formula, symmetry, case, method, remark, result, experiment
tetragonal WO3, P4/ncc, -, DFT (PBE), doubtful, unit-cell parameter c 8.033 Å; shortest W–X distance (X any atom) 1.751 Å, "a = 5.288, c = 7.863 Å (diffraction)"
KFe2BiAs, I4mm, +2.25% biaxial strain in the (100) plane, DFT (PBEsol), -, unit-cell parameter c 17.14 Å; volumetric mass density 6.759 g/cm^3; mean nearest-neighbour (NN) spacing 2.612 Å; distance from iron to the closest atom in its first coordination shell 2.362 Å; maximum first-shell Fe–neighbour separation r_max 2.695 Å; perpendicular strain ε⊥ along the (100) normal -4.204 %, -
Zn3GeTe, Pmmm, -, DFT-LDA, doubtful, unit-cell parameter c 5.188 Å, -
LiZnC12, P6/mmm, -, DFT (PBE), doubtful, unit-cell parameter c 11.79 Å; mean distance between the zinc site and the 12 closest atoms 4.238 Å, -